| Crystal | Symmetry | Method | Result | lab value |
|---|---|---|---|---|
| Ba2CaMnSe4 | P21/m | r2SCAN | E_f -2.02 eV per atom | - |
| CuO | Pbam | r2SCAN+U | atomic volume 10.4 Å³ per atom | CuO (C2/c): volume 10.11 Å³/atom (diffraction) |